{"compound": "Pt3NiSi4 (platinum nickel silicide)", "space_group": "Cmc2_1", "system": "(001)-plane biaxial strain: -2%", "method": "DFT (PBE)", "electronic DOS in a window of about ±0.4 eV centered on the Fermi energy [states/eV per atom]": 0.257}
{"compound": "TiBr3", "system": "sheet, +0.75% biaxial strain in its plane", "method": "DFT (PBEsol)", "work function φ [eV]": 4.89}
{"compound": "SnCl4 (tin chloride)", "space_group": "P2/c", "method": "PBE+D3(BJ)", "remark": "doubtful", "mh* (harmonic average over directions) [m_e]": 2.016}
{"compound": "Al2CO", "space_group": "P-6m2", "system": "under 6 GPa pressure", "method": "GW (G₀W₀@PBE)", "calculated band gap Eg [eV]": 3.48}
{"compound": "AlNbO4", "space_group": "Pbcn", "system": "-2.4% biaxial strain in the (001) plane", "method": "r2SCAN meta-GGA", "ε(0)": 68.8, "measured": "unstrained AlNbO4 (C2/m): static permittivity = 12 (ceramic, at microwave frequency)"}
{"compound": "L10 PdZn", "space_group": "P4/mmm", "method": "DFT (PBE)", "atomic volume [Å^3/atom]": 14.5, "measured": "volume = 14.06 Å³/atom (diffraction)"}
{"compound": "Bi2InSbTe6", "system": "2D sheet", "method": "PW91", "calculated direct gap Eg,dir [eV]": 0.891}
{"compound": "Cu2ZnGeSe4", "space_group": "I-4", "system": "(001) in-plane biaxial strain of -2.25%, no out-of-plane cell relaxation", "method": "PET-OMat-S+D3(BJ) (machine-learned potential)", "strain energy [meV/atom]": 10.45, "mean in-plane stress σ∥ (positive = tensile) [GPa]": -3.644}